{"formula": "BiSbTe3", "sg": "C2/m", "case": "2D sheet, 1 ML", "xc": "PBE+D3(BJ)", "VBM depth below vacuum [eV]": 5.10}
{"formula": "NbTaMgO6", "sg": "P-421m", "case": "(100) slab, 9.5 Å thick layer", "xc": "HSE06@PBE", "VBM depth below vacuum [eV]": 9.22}
{"formula": "Cd3F2Br4", "sg": "I4/mmm", "case": "(100) slab, 7.9 Å thick layer", "xc": "PBEsol", "VBM depth below vacuum [eV]": 7.13}
{"formula": "MoSeTe", "sg": "P-3m1", "case": "2D sheet, layer count 3", "xc": "LDA", "remark": "doubtful", "VBM depth below vacuum [eV]": 4.91}
{"formula": "titanium dioxide", "sg": "Pnma", "case": "(001) slab, 4.5 Å thick layer", "measured": "TiO2 (P42/mnm): ionisation energy 7.36 eV (single crystal, (001) face, photoelectron spectroscopy)", "xc": "r2SCAN", "VBM depth below vacuum [eV]": 6.69}
{"formula": "InBPSb", "sg": "P3m1", "case": "(11-20) slab, 7.9 Å thick layer", "xc": "PBE", "VBM depth below vacuum [eV]": 4.70}
{"formula": "HfTiO4", "sg": "C2/m", "case": "(001) surface, 19.5 Å film", "xc": "PBE", "VBM depth below vacuum [eV]": 8.40}
{"formula": "SnOS", "sg": "P213", "case": "(001) slab, 5.7 Å thick layer", "xc": "LDA", "VBM depth below vacuum [eV]": 6.00}
{"formula": "ordered Sc0.5In0.25Ga0.25N", "sg": "P21/m", "case": "(010) slab, 7.9 Å thick layer", "xc": "HSE06", "VBM depth below vacuum [eV]": 4.45}
{"formula": "ZnAgLaAs2", "sg": "P3m1", "case": "(11-20) slab, 8.6 Å thick layer", "xc": "PBEsol", "VBM depth below vacuum [eV]": 3.95}
{"formula": "zinc-blende BP", "sg": "F-43m", "case": "(110) surface, 6.4 Å film", "xc": "LDA", "VBM depth below vacuum [eV]": 5.92}
{"formula": "Sb2AsPO8", "case": "2D sheet", "xc": "LDA", "remark": "doubtful", "VBM depth below vacuum [eV]": 6.85}
{"formula": "ordered Sn0.5Ge0.5Te", "sg": "Cm", "case": "(010) slab, 6.4 Å thick layer", "xc": "HSE06@PBE", "VBM depth below vacuum [eV]": 4.60}
{"formula": "indium monosulfide", "sg": "R3m", "case": "2D sheet, layer count 4", "xc": "revPBE+D3(BJ)", "remark": "doubtful", "VBM depth below vacuum [eV]": 5.77}
{"formula": "Hg3Zn2CdS3Se3", "sg": "P31m", "case": "(10-10) surface, 6.2 Å film", "xc": "r2SCAN", "VBM depth below vacuum [eV]": 6.19}
{"formula": "lithium bismuthide", "sg": "P63/mmc", "case": "(0001) slab, 4.2 Å thick layer", "measured": "Li3Bi (Fm-3m): ionisation energy 3.6 eV (photoemissive threshold)", "xc": "SCAN", "VBM depth below vacuum [eV]": 3.00}